Cs2CdSnPo4 (I-42m) was studied in r2SCAN+rVV10, where its mean atomic volume equals 41 Å³ per atom.
Within HSE06, Ba₃Y₄O₉ (R32) is found to have a theoretical E_gap of 4.8 eV. In the lab, Ba3Y4O9 (R3) shows a band gap of 5.59 eV (powder, diffuse reflectance).
BaCo4O8 (C2/m) was studied in r2SCAN, where its magnetic moment equals 0.0 μB/atom.
Within HSE06, LaAuO₂ (Pnnm) is found to have a theoretical smallest direct gap of 3.30 eV.
Within r2SCAN, BaEu2PtO5 (P4/mbm) is found to have a formation energy from the elements of -2.6 eV/atom.
Within r2SCAN, Ti₈NbN (Cmcm) is found to have a formation energy from the elements of -0.4 eV/atom.
Within HSE06+D3, EuB2O3F2 (P321) is found to have a theoretical E_gap of 5.3 eV.
cubic titanium(IV) sulfide (Fd-3m) was studied in r2SCAN+rVV10, where its magnetic moment equals 0.0 μB/atom.
scheelite-type hafnium germanate was studied in HSE06, where its theoretical smallest direct gap equals 6.36 eV.
NaTaN2 (R-3m) was studied in r2SCAN, where its mean atomic volume equals 12 Å³ per atom.
Within r2SCAN+U, Ni₂GaO₄ (Fd-3m) is found to have a density of 6.00 g/cm3, a ΔE vs. competing phases of 14 meV per atom and a total density of states (TDOS) at EF of 0.39 per eV per atom.
Within PBE, SrNiSn₃ (I4mm) is found to have a magnetic moment of 0.0 μB/atom.